Crystal, Symmetry, Case, experiment, Method, Remark, Result
CoSi, #62, +2.4% (001) biaxial strain, -, DFT (LDA), -, "near-Fermi-level density of states (DOS, window half-width ≈ 0.2 eV) 0.714 states/eV per atom"
SrIrGe2, #166, +1.5% (0001) biaxial strain, -, HSE12s, without LO-TO splitting, highest-frequency Γ mode without LO–TO splitting 191 1/cm
AgIn2BiS2, #119, -, -, PBEsol+D3(BJ), -, "near-Fermi-level density of states (DOS, window half-width ≈ 0.2 eV) 0.144 states/eV per atom"
Hf4TaW3Si4, #121, -0.75% (001) biaxial strain, -, DFT (PBEsol), -, a-axis lattice constant 5.255 Å; lattice parameter c 14.40 Å; density 13.02 g cm⁻³; nearest-neighbor distance averaged over all atoms 2.660 Å; shortest center-to-vertex distance in the Hf coordination polyhedron 2.711 Å; distance from Hf to its farthest first-shell neighbor 2.724 Å
GaScIn2N4, #8, +1% (100) biaxial strain, -, DFT (PBEsol), -, cell volume per atom 11.6 Å³ per atom
K2ThCu2S4, C2/m, -, -, hybrid DFT (HSE06), -, shortest center-to-vertex distance in the S coordination polyhedron 2.373 Å; distance from S to its farthest first-shell neighbor 2.428 Å
Zr3S4Te2, #164, +1% (0001) biaxial strain, -, r²SCAN+rVV10, -, cell volume per atom 25.9 Å³ per atom
Ga2BP3, #36, "ε = +1.5% along [010], all other strain components zero", -, DFT (PBEsol), -, energy relative to the unstrained structure 2.490 meV per atom; uniaxial stress σ (positive in tension) 3.139 GPa
AgScGeS4, #82, -, -, SOGGA, doubtful: it relaxed to a cell whose proportions differ from the given one's by over 8%, formation energy per atom -0.73 eV atom⁻¹
MnCo, Pmma, "+1% biaxial strain in the (001) plane, other dimensions held", -, MEAM (force field), -, lowest Γ-point phonon frequency excluding acoustic modes (imaginary reported as negative) 123.1 1/cm
Pb2Sn2TeSSe2, #6, -, -, DFT (r2SCAN), -, cell volume per atom 29.9 Å³ per atom
La2Ag2SiZn, #156, -, -, DFT (r2SCAN), -, "density 6.735 g cm⁻³; nearest-neighbor distance averaged over all atoms 2.811 Å; a-axis lattice constant 4.501 Å; lattice parameter c 8.248 Å; ⟨dNN⟩ (Zn site, 3-fold coordination) 2.600 Å"
Pt2CuAl, Fm-3m, -, -, DFT (LDA), -, "near-Fermi-level density of states (DOS, window half-width ≈ 0.2 eV) 0.448 states/eV per atom; avg. Fermi velocity vF 6.352 10⁵ m/s; ΔE relative to P4/mmm 52.88 meV per atom"
D019 Ni3Sn, -, -0.8% (0001) biaxial strain, unstrained Ni3Sn (P63/mmc): volume = 12.89 Å³/atom (diffraction), vdW-DF3-opt1, -, cell volume per atom 12.4 Å³ per atom
BaNiBr6, #166, -, -, r²SCAN+rVV10, -, theoretical band-gap energy 0.00 eV
wolframite InTaO4, P2/c, +0.5% uniaxial strain along [010], -, HISS, -, theoretical Eg^dir 6.428 eV
N, #136, at 1 GPa, "N2 (solid, Pa-3) at ambient pressure: density = 1.026 g/cm³ (solid at low temperature)", HSE06+D3, -, lattice parameter c 5.080 Å; density 1.287 g cm⁻³; nearest-neighbor distance averaged over all atoms 1.101 Å
SnTe, #166, "+1.5% (0001) biaxial strain, out-of-plane dimension fixed", -, optB88-vdW, "doubtful: differences from other cells or methods may come from unequal k-meshes, smearings or other settings", lowest Γ-point phonon frequency excluding acoustic modes (imaginary reported as negative) 37.50 1/cm
stannite Cu2CdSnS4, I-42m, -, band gap = 1.4 eV (tetragonal), hybrid DFT (HSE06), -, theoretical Eg^dir 1.193 eV
Y3PtNi2, #123, -, -, hybrid DFT (HSE06), -, formation energy per atom -0.69 eV atom⁻¹
In2GaAlAs4, #82, -, -, r²SCAN+SOC, doubtful: it includes the strain energy of another functional's geometry, formation energy per atom -0.47 eV atom⁻¹
rhombohedral KIO3, -, -, "KIO3 (P1): optical gap = 4.02 eV (single crystal, 298 K, optical absorption edge)", DD-RSH-CAM, -, theoretical Eg^dir 5.288 eV
Na6OSe2, #164, lattice fixed to that of Na6OTe2, -, DFT (r2SCAN), without LO-TO splitting, highest-frequency Γ mode without LO–TO splitting 353 1/cm
BaAl2SiSe6, P1, +1.2% biaxial strain in the (010) plane, -, DFT (r2SCAN), -, theoretical Eg^dir 3.021 eV